First-principles data

compound & space group & system & method & remark & calculated band-gap energy [eV] & measured \\
\hline
Cs2Pt4S5Se & Cm & - & vdW-DF3-opt1 & - & 1.20 & - \\
BeS3TeZn3 & Amm2 & - & hybrid DFT (HSE06) & - & 2.48 & - \\
CoFe6Mn3Ni6 & I4mm & -1.5% uniaxial deformation along [001] & hybrid DFT (HSE06) & - & 0.00 & - \\
dysprosium disilicate & C2/m & - & hybrid DFT (HSE06) & - & 6.01 & - \\
Mg4S3Te3Zn2 & P3m1 & 3 GPa & DFT (r2SCAN) & - & 2.12 & - \\
orthorhombic copper cadmium germanium sulfide & - & +0.8% uniaxial deformation along [001] & sX-LDA & - & 1.80 & unstrained Cu2CdGeS4 (orthorhombic wurtzite-like, Pmn21): band gap = 2.05 eV (quoted from earlier experiment) \\
CrHf5N6 & C2/m & - & hybrid DFT (HSE06) & not the ground state & 0.00 & - \\
Cs2F6LiN & Fm-3m & - & DFT (LDA) & - & 2.76 & - \\
YAl2Ga6 & P6/mmm & - & rSCAN & - & 0.00 & - \\
C34H16 & P21/c & - & HSE06+D3 & - & 2.00 & - \\
anti-ThCr2Si2-type BiGd2O2 & - & biaxially strained by +2% in the (001) plane, cell otherwise fixed & DFT-PBEsol & - & 0.00 & - \\
Al5Co6Nb & Cmmm & - & hybrid DFT (HSE06) & - & 0.00 & - \\
S4Se6Zr5 & C2/m & - & HSE06+D3(BJ) & - & 1.22 & - \\
RuB & P-6m2 & - & HSE12s & - & 0.00 & - \\
GaTl2Zr & I4/mmm & - & SCAN & - & 0.00 & - \\
elpasolite Cs2F6GaK & - & +3% uniaxial deformation along [001] & hybrid DFT (HSE06) & - & 8.38 & - \\